Calculated properties

CuCoSi$_{4}$ (R$\bar{3}$m), Fe$_{Co}$, 1 out of 4 | PW91 (remark: doubtful: it includes the strain energy of another functional's geometry) | substitutional energy: 0.06 eV
ordered PtGe$_{0.5}$Si$_{0.5}$ (Pm), neutral Si$_{i}$, 32-atom cell, chemical potentials of the pure elements | PBEsol | formation energy: 3.56 eV
ordered In$_{0.5}$Al$_{0.5}$P$_{0.5}$As$_{0.5}$ (Pmm2), Se$_{P}$, 1 out of 8 | PBEsol | substitutional energy: 0.52 eV
CaFeP2O7 (P-1), Ge substituting for P (site 1 of 2), 1 in 8 | PBEsol | net spin magnetization integrated over the cell: 17 μB | largest on-site spin moment: 3.511 μB
GaBAs$_{2}$ (P$\bar{4}$m2), Si$_{B}$, 1 out of 8 | PBE (remark: doubtful) | net spin magnetization integrated over the cell: 0.183 μB | largest on-site spin moment: 0.014 μB
Bi$_{2}$SbAsSe$_{3}$Te$_{3}$ (Pm) | PBE+D3(BJ) | mean nearest-neighbour (NN) distance of antimony for a coordination number of 6: 2.937 Å | mean nearest-neighbour (NN) distance of arsenic for a coordination number of 6: 2.921 Å
(100)-oriented MnCrNb$_{2}$P$_{2}$ surface (Pmn2$_{1}$), 7.0 Å thick | PBEsol | magnetization M: 0.53 μB per atom
ordered In$_{0.5}$Al$_{0.5}$Sb$_{0.25}$P$_{0.25}$As$_{0.5}$ (Pm) | PBE (remark: doubtful: the gap is so narrow that the bands may be crossed or inverted) | computed energy gap: 0.09 eV
luzonite-type In$_{0.25}$Ga$_{0.75}$N | PET-MAD-S 1.6 (machine-learned potential) | transverse wave speed c$_{T}$ in a polycrystalline solid: 3.797 km s⁻¹ | θ$_{D}$ from elastic constants: 544.6 K
K2GeF6 (P-3m1), (10-10) surface, 19.5 Å film | LDA | computed minimum direct band gap: 5.846 eV
ordered W$_{0.5}$Mo$_{0.5}$S$_{0.5}$Te$_{1.5}$ (P$\bar{3}$m1), neutral V$_{W}$, simulation box of 36 atoms | rev-vdW-DF2 | average outward movement of the atoms coordinating the defect site: -0.088 Å | displacement d$_{max}$ of the most displaced host atom: 0.103 Å
(11$\bar{2}$0)-oriented w-BN surface (P6$_{3}$mc), 10.2 Å thick | LDA | IP: 7.01 eV
(001)-oriented CrCoSi$_{2}$ surface (P2$_{1}$), 9.0 Å thick | PBEsol | surface energy σ: 2.51 J/m^2
Ga$_{2}$PtPd$_{5}$ (I4/mmm) | WC (remark: doubtful: it includes the strain energy of another functional's geometry) | formation energy referenced to the Pm$\bar{3}$m phases of Pt$_{3}$Ga and Pd$_{3}$Ga: -3.143 meV per atom
HfN (P63/mmc), (10-10) surface, 5.4 Å film | r2SCAN (remark: doubtful: it includes the strain energy of another functional's geometry) | surface energy σ: 2.16 J/m^2
WMo5 (P2/m), (100) surface, 5.4 Å film | PBEsol | surface energy σ: 3.45 J/m^2
AlGaNP (P3m1) | LDA (remark: doubtful) | elastic stiffness c44: 58.28 GPa | VRH Poisson's ratio: 0.300 | longitudinal sound speed in the polycrystalline material: 7.087 km s⁻¹ | transverse wave speed c$_{T}$ in a polycrystalline solid: 3.790 km s⁻¹ | θ$_{D}$ from elastic constants: 515.2 K
ordered Hf$_{0.25}$Ti$_{1.75}$N (Amm2), neutral V$_{Ti}$ (site 3 of 4), 24-atom cell, chemical potentials of the pure elements | PBEsol | formation energy: 4.17 eV
B$_{4}$N$_{2}$AsP (Pm) | SevenNet-0 (machine-learned potential) | volume: 9.1 Å^3/atom
ordered W$_{0.5}$Mo$_{0.5}$STe (P3m1), neutral Mo$_{Te}$ (next to 3 Mo), simulation box of 24 atoms | rev-vdW-DF2 | computed E$_{gap}$ (HOMO-LUMO): 0.000 eV
AsP (R3m), (11-20) surface, 9.1 Å film | revTPSS (remark: doubtful: it includes the strain energy of another functional's geometry) | surface energy σ: 0.48 J/m^2
TaS$_{2}$ (R$\bar{3}$m), two-dimensional structure, 3-layer-thick film | LDA | vacuum work function: 5.36 eV; vs experiment: TaS2 (P63/mmc): work function 5.6 eV
GaAl$_{5}$N$_{6}$ (P31m) | PBEsol | elastic stiffness c13: 104.0 GPa | elastic stiffness c33: 369.1 GPa | elastic stiffness c44: 105.7 GPa | VRH Poisson's ratio: 0.256 | Vickers hardness H$_{V}$ from an empirical formula: 17.64 GPa | longitudinal sound speed in the polycrystalline material: 9.729 km s⁻¹
C54 TiSi2 (Fddd), (001) surface, 8.5 Å film | LDA | density of electronic states g(E) within roughly 0.2 eV on either side of the Fermi level: 0.743 states/eV per atom
ordered Hf$_{0.25}$Zr$_{0.25}$Ti$_{0.5}$O$_{2}$ (Cmm2), Bi$_{Hf}$, 1 out of 4 | HSEsol | computed maximum gap around the Fermi energy: 1.606 eV | computed E$_{gap}$ (HOMO-LUMO): 0.840 eV | net spin magnetization integrated over the cell: 1 μB | largest on-site spin moment: 0.129 μB
Ga4SeS3 (Cm), sheet, 2 layers | PBEsol+D3 | cleavage energy E$_{cl}$: 0.39 J/m^2
antifluorite Na$_{2}$O, Li$_{Na}$, 1 out of 32 | r2SCAN+D3(BJ) | substitutional energy: -0.42 eV
KIn3 (Fm-3m), (110) surface, 8.0 Å film | MACE-MPA-0 (machine-learned potential) | surface energy σ: 0.22 J/m^2
Li2SnN2 (P-3m1) | HSE06 | computed maximum gap around the Fermi energy: 3.189 eV | computed E$_{gap}$ (HOMO-LUMO): 3.189 eV
(110)-oriented SiO$_{2}$ surface (C222$_{1}$), 4.3 Å thick | LDA | surface energy σ: 0.66 J/m^2; vs experiment: SiO2 (phase not stated): mean surface energy 0.287 J/m² (surface free energy in vacuo)
(11$\bar{2}$0)-oriented polar OsLiO$_{3}$ surface, 7.6 Å thick | PBE | vacuum work function: 5.20 eV
(100)-oriented Si$_{3}$C surface (Pmn2$_{1}$), 5.0 Å thick | PW91 (remark: doubtful: it includes the strain energy of another functional's geometry) | surface energy σ: 1.32 J/m^2